First-principles data

PdCuSn4 [P4/mmm], on the lattice of PdAgSn4 by r2SCAN+SOC => density of states within about 0.2 eV of the Fermi level 0.357 states/eV per atom
tetragonal YbMn2Ge2 (ytterbium manganese germanide) [#139], (001) in-plane biaxial strain of +0.8% by LDA+SOC (remark: not the ground state; 4f moments left out) => density of states within about 0.2 eV of the Fermi level 0.766 states/eV per atom, largest spin moment on one atom 2.359 μB, largest orbital moment on one atom, in size 0.023 μB [lab value: YbMn2Ge2 (I4/mmm): ordered moment 3.03 μB (for Mn, at 10 K, by neutron diffraction, on a powder)]
trigonal CoPdNiSi6 (cobalt palladium nickel silicide) [#156] by HSE06 => density of states within about 0.2 eV of the Fermi level 0.126 states/eV per atom
In3GaAs3P [P4/mmm], -1.2% biaxial strain in the (001) plane by r2SCAN => density of states within about 0.2 eV of the Fermi level 0.505 states/eV per atom, energy relative to the unstrained cell 3.477 meV/atom, mean in-plane stress, positive in tension -2.129 GPa
CaCu2Si2 [I4/mmm] by HSE06 => density of states within about 0.2 eV of the Fermi level 0.240 states/eV per atom
rhombohedral In4NAs2Sb [#160], uniaxially strained by -3% along [0001] by TASK => density of states within about 0.2 eV of the Fermi level 0.092 states/eV per atom
monoclinic WAg2Ni2 intermetallic [#12], (001) in-plane biaxial strain of -1% by mBEEF => density of states within about 0.2 eV of the Fermi level 0.368 states/eV per atom
tetragonal Ir4Ag3 intermetallic [#139] by HSE06 => density of states within about 0.2 eV of the Fermi level 0.427 states/eV per atom
tetragonal Ta8Pt intermetallic [#139] by r2SCAN+D3(BJ)-ATM => density of states within about 0.2 eV of the Fermi level 0.664 states/eV per atom
TiMoReSe6 [P3m1] by LDA => density of states within about 0.2 eV of the Fermi level 0.492 states/eV per atom, largest spin moment on one atom 0.000 μB
CoCu2Al4 [C2/m], +1% biaxial strain in the (001) plane by HSE06 => density of states within about 0.2 eV of the Fermi level 0.322 states/eV per atom
cubic Co7Al intermetallic [#225], (001) in-plane biaxial strain of +1.5% by PBEsol => density of states within about 0.2 eV of the Fermi level 1.343 states/eV per atom, spin polarisation near the Fermi level -64.33 %, largest spin moment on one atom 1.459 μB, magnetocrystalline anisotropy (positive for an easy axis) 0.002 meV/atom, magnetocrystalline anisotropy per volume (positive for an easy axis) 0.032 MJ/m³, orbital moment of the most magnetic element 0.069 μB